Calculated properties

Calculations on HfTi2NbN4 in Pmm2 (P = 3 GPa) with r²SCAN+rVV10 yield a density of electronic states g(E) within roughly 0.2 eV on either side of the Fermi level of 0.381 states/eV per atom.
With LDA, we obtain for InS in Fm-3m (remark: without LO-TO splitting) a highest-frequency Γ mode without LO–TO splitting of 148 1/cm. Experimentally, InS (Pnnm) has a highest zone-centre phonon of 317.6 cm⁻¹ (single crystal, 300 K, Raman scattering).